Computed values

formula; symmetry; theory; remark; result; experiment
PdSn2; I41/acd; r2SCAN0; -; "lattice constant a 6.514 Å; lattice constant c 24.147 Å"; a = 6.49, c = 24.39 Å (low-temperature, tI48)
Mg2Cu; Fddd; r2SCAN+D3; -; "lattice constant a 5.174 Å; lattice constant b 8.880 Å; lattice constant c 18.044 Å"; a = 5.284, b = 9.07, c = 18.25 Å (diffraction, on the paper's own axes)
lithium tungstate-I; -; revPBE+D3; -; "lattice constant a 14.369 Å; lattice constant c 9.599 Å"; a = 14.376, c = 9.616 Å (powder X-ray diffraction)
β-NbPt₃; -; r2SCAN; -; "lattice constant a 4.897 Å; lattice constant b 5.568 Å; lattice constant c 9.343 Å; cell angle β 100.69 degrees"; b = 5.537 Å (on the paper's own axes)
rhombohedral antimony arsenide; R3m; LDA; -; "lattice constant a 4.030 Å; lattice constant c 10.436 Å"; a = 4.066, c = 10.889 Å (single crystal, 295 K, single-crystal X-ray diffraction)
olivine-type lithium magnesium phosphate; -; LDA; -; "lattice constant a 10.001 Å; lattice constant b 5.807 Å; lattice constant c 4.619 Å"; a = 10.147, b = 5.909, c = 4.692 Å (diffraction, on the paper's own axes)
MgAl2O4 spinel; Fd-3m; r2SCAN+D4; -; lattice constant a 8.064 Å; a = 8.08 Å
HgIn2Te4; I-42m; r2SCAN+rVV10; -; "lattice constant a 6.217 Å; lattice constant c 12.663 Å"; a = 6.186, c = 12.37 Å (defect stannite)
C15 ScIr₂; Fd3̄m; r2SCAN+D3; -; lattice constant a 7.330 Å; a = 7.348 Å (C15)
trigonal ZrSeS; P3m1; PBE+D3; -; "lattice constant a 3.686 Å; lattice constant c 5.886 Å"; -
monticellite (calcium magnesium orthosilicate); Pnma; r2SCAN; -; "lattice constant a 11.085 Å; lattice constant b 6.356 Å; lattice constant c 4.809 Å"; a = 11.105, b = 6.381, c = 4.821 Å (diffraction, on the paper's own axes)
monoclinic NaAsS₂; P2₁/c; HSE06; -; "lattice constant a 5.959 Å; lattice constant b 11.627 Å; lattice constant c 5.585 Å; cell angle β 89.94 degrees"; -
aluminum; -; MS2; -; lattice constant a 4.014 Å; a = 4.04 Å (fcc, 298 K)
monoclinic KSb₅S₈; Pc; RPBE; it relaxed far from the starting structure; "lattice constant a 8.798 Å; lattice constant b 21.895 Å; lattice constant c 14.771 Å; cell angle β 131.79 degrees"; -
beta-FeB; Pnma; r2SCAN+rVV10; -; "lattice constant a 5.472 Å; lattice constant b 2.922 Å; lattice constant c 4.040 Å"; a = 5.501, b = 2.948, c = 4.06 Å (powder X-ray diffraction, on the paper's own axes)
Tl2S; R3; r2SCAN+rVV10; -; "lattice constant a 12.185 Å; lattice constant c 18.175 Å"; a = 12.12, c = 18.175 Å (carlinite)
monoclinic barium azide; P2₁/m; B3LYP; -; "lattice constant a 5.539 Å; lattice constant b 4.440 Å; lattice constant c 9.842 Å; cell angle β 99.04 degrees"; a = 5.448, b = 4.399, c = 9.613 Å (single crystal, single-crystal X-ray diffraction, on the paper's own axes)
β-potassium hexafluoroaluminate; I4/m; HSE06+D3; -; "lattice constant a 13.187 Å; lattice constant c 8.524 Å"; -
β-Ti3Au; Pm-3n; optB88-vdW; -; lattice constant a 5.089 Å; a = 5.096 Å (A15, X-ray diffraction)
GdPdBi; F-43m; rVV10; -; lattice constant a 6.830 Å; a = 6.691 Å (300 K, powder X-ray diffraction)
monoclinic NaBa₂Cu₃S₅; C2/m; vdW-DF3-opt2; -; "lattice constant a 16.418 Å; lattice constant b 5.511 Å; lattice constant c 10.296 Å; cell angle β 98.48 degrees"; -
gallium arsenide; -; vdW-DF2; -; lattice constant a 5.928 Å; a = 5.653 Å (zincblende, table headed low temperature)
cubic GaMo₄S₈; F4̄3m; PBE+D3; -; lattice constant a 9.679 Å; a = 9.73 Å (single crystal, X-ray diffraction)
tetragonal Nb₅Ge₃; -; optB88-vdW; -; "lattice constant a 10.216 Å; lattice constant c 5.161 Å"; a = 10.14, c = 5.15 Å (W5Si3 type, phase composition given as NbGe0.54)
layered LiCoO2; R-3m; LAK; -; "lattice constant a 2.842 Å; lattice constant c 14.102 Å"; a = 2.816, c = 14.08 Å (powder X-ray diffraction)
Tl6SI4; P4/mnc; MS2; -; "lattice constant a 9.211 Å; lattice constant c 9.680 Å"; a = 9.176, c = 9.588 Å (293 K, diffraction)
antifluorite sodium oxide; -; HSE06; -; lattice constant a 5.508 Å; a = 5.55 Å (fluorite, X-ray diffraction)
orthorhombic LaAl; Cmcm; HSEsol; -; "lattice constant a 9.374 Å; lattice constant b 7.734 Å; lattice constant c 5.713 Å"; -
L12 CrPt3; Pm-3m; BLYP; -; lattice constant a 3.989 Å; a = 3.874 Å (quoted Cr-Cr distance along the cube edge)
L10 iron platinum; -; LAK; -; "lattice constant a 2.783 Å; lattice constant c 3.765 Å"; a = 2.719, c = 3.722 Å (CuAu type (L1_0), primitive tetragonal cell, c/a = 1.369)
Th3P4-type La₃Te₄; -; r2SCAN+rVV10; -; lattice constant a 9.658 Å; a = 9.621 Å (Th3P4 type)
KAg2SbS4; I-42m; revPBE; -; "lattice constant a 6.836 Å; lattice constant c 9.586 Å"; a = 6.886, c = 8.438 Å (crystal structure determination)